Calculated properties

Within DFT (r2SCAN), TbFe2B2 (I4/mmm, No. 139) (remark: doubtful: it relaxed to a cell whose proportions differ from the given one's by over 8%) is found to have a volume of 11.7 Å³/atom. Within DFT (PBEsol), zircon-type GdVO4 is found to have a volume of 13.5 Å³/atom. In the lab, GdVO4 (I41/amd) shows a volume of 13.63 Å³/atom (diffraction). InGa5P3Sb3 (P3m1, No. 156) was studied in MACE-MPA-0 (machine-learned potential), where its volume equals 26.3 Å³/atom. FeAuF6 (R-3, No. 148) (under biaxial strain of +1.6% in the (10-10) plane) was studied in DFT (r2SCAN), where its volume equals 13.9 Å³/atom. ordered AgI0.75Cl0.25 (Pm-3m, No. 221) was studied in PET-OMAD-S (machine-learned potential), where its volume equals 25.4 Å³/atom. HfTiMoNi (F-43m, No. 216) was studied in DFT (PBEsol), where its volume equals 15.3 Å³/atom. Within MACE-MPA-0+D3(BJ) (machine-learned potential), YHSeS (Pm, No. 6) is found to have a volume of 22.3 Å³/atom. LiPd2Cu9 (P-3m1, No. 164) was studied in DFT (r2SCAN), where its volume equals 12.2 Å³/atom. Within LAK, CsKTeBr4I2 (I-4m2, No. 119) is found to have a volume of 39.6 Å³/atom. Within hybrid DFT (HSE06), HfZn2 (P-3m1, No. 164) is found to have a volume of 16.9 Å³/atom. In the lab, HfZn2 (Fd-3m) shows a volume of 16.34 Å³/atom (diffraction). ScVO4 (P2/c, No. 13) (-1.6% [010] uniaxial strain) was studied in DFT (r2SCAN), where its volume equals 10.1 Å³/atom. Experiment gives unstrained ScVO4 (I41/amd) a volume of 11.72 Å³/atom (diffraction). Within optB88-vdW, Ti3GaB (Pm-3m, No. 221) is found to have a volume of 15.3 Å³/atom.